[DFT-PBE] GaAlN2 (P3m1): lattice parameter a = 3.172 angstrom, lattice parameter c = 20.56 angstrom, ρ_calc = 4.624 g cm⁻³, mean NN distance = 1.923 angstrom
[PET-MAD-S 1.6+D3(BJ) (machine-learned potential)] tetragonal ordered In0.5Al0.5Sb (I-42d, No. 122): mean atomic volume = 31.6 A^3/atom
[PBE+D3(BJ)] rhombohedral Hf2TiSe6 (R-3, No. 148), [11-20] axis strained uniaxially by +1.2%: average transverse strain = -0.236 %
[MACE-MPA-0 (machine-learned potential)] orthorhombic PtNiGe2 (Pmc2_1, No. 26), (001) plane strained biaxially by +2.4%: elastic strain energy = 6.817 meV/atom, average in-plane stress (tensile positive) = 2.908 GPa
[DFT (LDA)] rhombohedral GaSb (R-3m, No. 166): mean atomic volume = 28.0 A^3/atom
[MACE-MPA-0 (machine-learned potential)] cubic Co3Se4: mean atomic volume = 17.5 A^3/atom; vs experiment: Co3Se4 (C2/m): volume 16.29 Å³/atom (diffraction)
[SevenNet-l3i5 (machine-learned potential)] trigonal PbAl2TiO6 (P-3m1, No. 164): c44 = 78.32 GPa
[HSE03] monoclinic SnSi5 (P2_1/m, No. 11), (001) plane strained biaxially by +1%: theoretical minimum direct energy gap = 0.738 eV
[PBE+U] zircon-type ErVO4: lattice parameter a = 7.151 angstrom, lattice parameter c = 6.319 angstrom; vs experiment: a = 7.096, c = 6.273 Å (powder)
[HSE06@PBE] trigonal La2O2Se (P-3m1, No. 164), (10-10) plane strained biaxially by +1%: theoretical minimum direct energy gap = 3.848 eV
[DFT-PBEsol] Li2NiO2 (Immm) (remark: without LO-TO splitting): top zone-centre optical mode = 617 cm^-1
[DFT-PBE] rhombohedral Nb3V3As2 (R32, No. 155): heat of formation = -0.36 eV atom⁻¹
[GFN1-xTB (tight binding)] cubic ordered Al0.25Ga0.75P (P-43m, No. 215), biaxially strained by +3% in the (001) plane, cell otherwise fixed: softest optical mode frequency at q = 0 (negative if unstable) = 92.97 cm^-1
[DFT-PBE] NaCl-type LaSb, biaxially strained by +1.5% in the (001) plane, cell otherwise fixed: softest optical mode frequency at q = 0 (negative if unstable) = 104.9 cm^-1
[LDA (VWN)] cubic KLaTi2O6 (Fm-3m, No. 225): electron band mass = 0.55 m₀
[DFT-PBE] rhombohedral ordered Cd0.6Zn0.4S (R3m, No. 160), [11-20] axis strained uniaxially by -1%: lattice parameter c = 50.19 angstrom, ρ_calc = 4.427 g cm⁻³, mean NN distance = 2.449 angstrom, minimum first-shell distance around Zn = 2.346 angstrom, longest Zn bond length in the first coordination shell = 2.443 angstrom, average transverse strain = 0.317 %
[RPBE] rhombohedral ScInO3 (R3c, No. 161), (10-10) plane strained biaxially by +1%: mean atomic volume = 13.2 A^3/atom
[DFT-PBEsol] rhombohedral ordered Al0.8Ga0.2N (R3m, No. 160): theoretical energy band gap = 2.82 eV
[GFN1-xTB (tight binding)] hexagonal GeSi2C3 (P6_3mc, No. 186): directional harmonic mean hole mass ⟨1/m_h*⟩⁻¹ = 1.054 m₀
[PET-MAD-S 1.6 (machine-learned potential)] tetragonal ThCu2Pb2 (P4/nmm, No. 129): heat of formation = -0.08 eV atom⁻¹
[DFT-PBEsol] trigonal PtBi2 (P-3m1, No. 164), relaxed from P-3m1: mean atomic volume = 26.4 A^3/atom; vs experiment: PtBi2 (Pa-3): volume 25.08 Å³/atom (diffraction)
[PBE+D3(BJ)] hexagonal CuGaSe2 (P6_3/mmc, No. 194), (0001) plane strained biaxially by +3% (remark: doubtful): electronic density of states near the Fermi level (within about 0.2 eV) = 0.029 states/eV per atom
[rev-vdW-DF2] trigonal WMo2O6 (P3m1, No. 156): electron band mass = 0.65 m₀
[MACE-MPA-0 (machine-learned potential)] Ti3Co3Ge2Si (P-62m): softest optical mode frequency at q = 0 (negative if unstable) = 80.93 cm^-1
[DFT-PBE] trigonal ZrWMo2N4 (P-3m1, No. 164), (0001) plane strained biaxially by -2.4%: lattice parameter a = 2.836 angstrom, lattice parameter c = 11.75 angstrom, ρ_calc = 10.61 g cm⁻³, mean NN distance = 2.167 angstrom, minimum first-shell distance around Mo = 2.135 angstrom, longest Mo bond length in the first coordination shell = 2.206 angstrom
[DFT-PBE] cubic double perovskite Ba2FeMoO6: theoretical energy band gap = 0.00 eV
[DFT (LDA)] orthorhombic TaTiWC3 (Imm2, No. 44) (remark: doubtful: it includes the strain energy of another functional's geometry): heat of formation = -0.60 eV atom⁻¹
[DFT-PBE] monoclinic AlBP2 (Cm, No. 8): ρ_calc = 2.353 g cm⁻³, mean NN distance = 2.015 angstrom, lattice parameter a = 14.24 angstrom, b lattice parameter = 3.328 angstrom, lattice parameter c = 6.160 angstrom, conventional unit cell angle β = 105.4 degrees
[HSE06+D3(BJ)] rhombohedral LaAlO3: theoretical minimum direct energy gap = 5.610 eV; vs experiment: band gap 5.6 eV (perovskite)
[HSE06@PBE] wurtzite CdSe, +3% [0001] uniaxial strain, lateral dimensions fixed: theoretical energy band gap = 1.31 eV; vs experiment: unstrained CdSe (P63mc): band gap 1.7 eV (300 K)
[PET-OMat-S (machine-learned potential)] ε-TaN (P-62m, No. 189): c44 = 192.6 GPa
[GFN1-xTB (tight binding)] SiGe (Imm2): theoretical energy band gap = 0.26 eV; vs experiment: Si0.5Ge0.5 (alloy, amorphous): optical gap 1.43 eV (film, hydrogenated a-Si,Ge:H, about 50 at.% Ge, magnetron sputtered, Tauc plot)